At the PET-MAD-S 1.6 (machine-learned potential) level, AsCu₃S₃ in R3c shows a formation energy per atom of -0.24 eV per atom. When AsCu3S3 (phase not stated) is measured, the formation enthalpy is -163.9 kJ/mol (298 K, EMF).
At the SevenNet-l3i5 (machine-learned potential) level, AuZn3SbO6 in R-3c shows a formation energy per atom of -0.98 eV per atom.
According to PBE+U, Cs₂Mn₂O₃ in P2₁/c has a calculated E_g sampled on the k-grid (possibly larger than the full-zone gap, set to 0 when less than 0.1 eV) of 2.11 eV.
According to GFN1-xTB (tight binding), CuAu-ordered GaP₀.₅As₀.₅ (-0.5% (001) biaxial strain) has a strain energy E_s of 0.353 meV atom⁻¹ and a mean biaxial stress (tension positive) of -0.486 GPa.
At the DFT (PBE) level, ordered W₀.₅Mo₀.₅Ru₃ in P6̄m2 shows a density of electronic states g(E) within roughly 0.2 eV on either side of the Fermi level of 1.047 states/eV per atom.
According to mBJ, zinc sulfide in P6₃/mmc has a calculated min. direct gap of 3.416 eV. In experiments on ZnS (sphalerite, F-43m), the band gap is 3.6 eV.
At the DFT (r2SCAN) level, BaCo₂F₇Na in Imma shows a largest atomic spin magnetic moment of 2.750 μ_B.
According to DFT (PBEsol), bismuth-I has an average volume per atom of 34.4 A^3/atom. Experimentally, it has a volume of 34.99 Å³/atom (4 K, diffraction).
According to PET-OMAD-S (machine-learned potential), AuPt in P4/mmm (+1% biaxial (110) strain at constant perpendicular cell length) has a lowest Γ-point phonon frequency excluding acoustic modes (imaginary reported as negative) of 96.77 1/cm.
According to r²SCAN+D3(BJ), ordered AlSe₀.₇₅S₀.₂₅ in P3m1 has a calculated band-gap energy of 1.60 eV.
According to DFT (r2SCAN), hexagonal gallium nitride (+1.5% (0001) biaxial strain) has an average volume per atom of 11.7 A^3/atom. As measured, unstrained GaN (P63mc) has a volume of 11.52 Å³/atom (diffraction).
According to PBE+D3(BJ), Mo₂S₈VW in Pmm2 has a calculated band-gap energy of 0.00 eV.
According to DFT (PBE), ordered Al₀.₅In₀.₅ in Fd3̄m has an average volume per atom of 22.3 A^3/atom.
At the HSE06@PBE level, MgO₃Zn₂ in P3̄m1 (+4.5% biaxial (0001) strain at constant perpendicular cell length) shows a calculated min. direct gap of 3.208 eV. In the lab, MgO3Zn2 (alloy, P63mc) shows a band gap of 3.99 eV (film, optical transmission).
According to DFT-LDA, HgSSnTe in Amm2 has an average volume per atom of 24.4 A^3/atom.
According to vdW-DF2, AlGaSbAs in Pmm2 (remark: without LO-TO splitting) has a highest optical phonon frequency at Γ of 306 1/cm.
According to DFT-LDA, ordered Hf₀.₂₅Zr₀.₇₅Si in Pmma (fixed HfTi₃Si₄ cell) has a density of electronic states g(E) within roughly 0.4 eV on either side of the Fermi level of 0.390 states/eV per atom.
According to WC, Na₆OS₅ in P3 has a conduction-band effective mass of 0.39 m_0.
According to PET-OMAD-S (machine-learned potential), AlIn₃N₂Sb₂ in Pmm2 has a formation energy per atom of 0.05 eV per atom.
According to PET-MAD-S 1.6 (machine-learned potential), AsGaIn₂P₂ in P3m1 has a formation energy per atom of -0.37 eV per atom.
At the MACE-MPA-0 (machine-learned potential) level, AsInPd₅ in P4/mmm (+1% (001) biaxial strain) shows an average volume per atom of 16.8 A^3/atom.
According to GW (G0W0 from PBE), antifluorite potassium telluride (shear strain of +5.4% between the [001] and [110] directions) has a calculated min. direct gap of 3.614 eV.
According to DFT-LDA, Bi2Se in P-3m1 has a density of electronic states g(E) within roughly 0.4 eV on either side of the Fermi level of 0.459 states/eV per atom.
At the r²SCAN+rVV10 level, barium peroxide in I4/mmm (fixed SrO₂ cell) shows a second-order elastic constant C33 of 294.5 GPa, a second-order elastic constant C44 of 22.64 GPa and a polycrystalline Poisson's ratio ν (Hill average) of 0.360.